First-principles data

Crystal & Space group & Case & Method & Remark & Result & expt. \\
\hline
Co$_2$RuNiCu$_3$ & Fmm2 & 40% unlike-species pairs, I4mm ordering & MACE-MPA-0 (machine-learned potential) & - & volume 11.9 A^3/atom & - \\
vacancy-ordered double perovskite Rb$_2$SeBr$_6$ & - & - & TASK & - & average electron effective mass 0.57 m_0 & - \\
Ga$_2$In$_2$Te$_5$Se & P1 & - & DFT-PBEsol & - & formation energy from the elements -0.30 eV per atom & - \\
SrZn$_2$PbTe$_4$ & P2/m & - & SevenNet-l3i5 (machine-learned potential) & - & formation energy from the elements -0.58 eV per atom & - \\
ScGe2BiTe5 & P3m1 & -3% biaxial strain in the (0001) plane & DFT-HSE06 & - & calculated E$_g$ (direct) 0.966 eV & - \\
La$_6$CuAuAl$_6$Si$_4$ & P$\bar{6}$2m & - & DFT-PBEsol & - & density of states within about 0.4 eV of the Fermi energy 0.475 states/eV per atom & - \\
Gd2S3-type Y$_2$O$_3$ & Pnma & - & DFT-r2SCAN & - & volume 12.8 A^3/atom & Y2O3 (Ia-3): volume 14.89 Å³/atom (diffraction) \\
CaAu2GeS2Se2 & C2 & +2.4% biaxial strain in the (100) plane & PBE0 & - & calculated E$_g$ (direct) 2.660 eV & - \\
Rb$_3$KIn$_4$P$_4$H$_4$ & R3m & - & DFT-HSE06 & - & formation energy from the elements -0.35 eV per atom & - \\
Cd$_3$Zn$_2$Se$_3$TeS & Cm & - & DFT-r2SCAN & - & average electron effective mass 0.11 m_0 & - \\
TaAl$_8$ & I4/mmm & - & SevenNet-0 (machine-learned potential) & - & volume 16.1 A^3/atom & - \\
Mg$_2$Ga$_2$O$_2$Se$_3$ & P$\bar{3}$m1 & - & SevenNet-l3i5+D3(BJ) (machine-learned potential) & - & volume 18.3 A^3/atom & - \\
As$_2$STe$_2$ & P2/m & - & BEEF-vdW & doubtful & hole effective mass (harmonic mean over directions) 0.434 m_0 & - \\
In$_5$GeS$_4$ & I4/m & - & SevenNet-l3i5 (machine-learned potential) & - & lowest ω$_{opt}$(Γ) (< 0 if imaginary) 38.94 cm-1 & - \\
Ta$_5$Ni & P4/mmm & - & TASK & - & density of states within about 0.2 eV of the Fermi energy 1.061 states/eV per atom & - \\
Ba$_4$Si$_2$N$_4$Br$_2$ICl & P1 & - & DFT-HSE06 & - & calculated E$_g$ 3.76 eV & - \\